At the PBE level, PdNi2 (Immm) (+1.5% [001] uniaxial strain) shows a volume of 12.5 Å³ per atom.
At the PET-MAD-S 1.6 (machine-learned potential) level, ordered Si0.5Ge0.25Sn0.25 (R3m) shows a volume of 24.4 Å³ per atom.
According to MACE-MPA-0 (machine-learned potential), B1 titanium(IV) carbide has a volume of 10.2 Å³ per atom. Experiment gives it a volume of 10.13 Å³/atom (diffraction).
At the Stillinger-Weber (force field) level, ordered Cd0.625Zn0.375Te (Cm) shows a volume of 31.8 Å³ per atom.
According to PBE, NiAs-type MoN (P63/mmc) has a volume of 10.1 Å³ per atom. As measured, MoN (P63mc) has a volume of 10.01 Å³/atom (diffraction).
According to PET-MAD-S 1.6 (machine-learned potential), Ta5Nb (Pmmm) has a volume of 18.4 Å³ per atom.
At the PBE level, TlCu4Se3 (P4/mmm) shows a volume of 20.1 Å³ per atom.
According to PBE, Co2PdNiGe4 (Pm) (+0.75% biaxial strain in the (001) plane) has a volume of 14.3 Å³ per atom.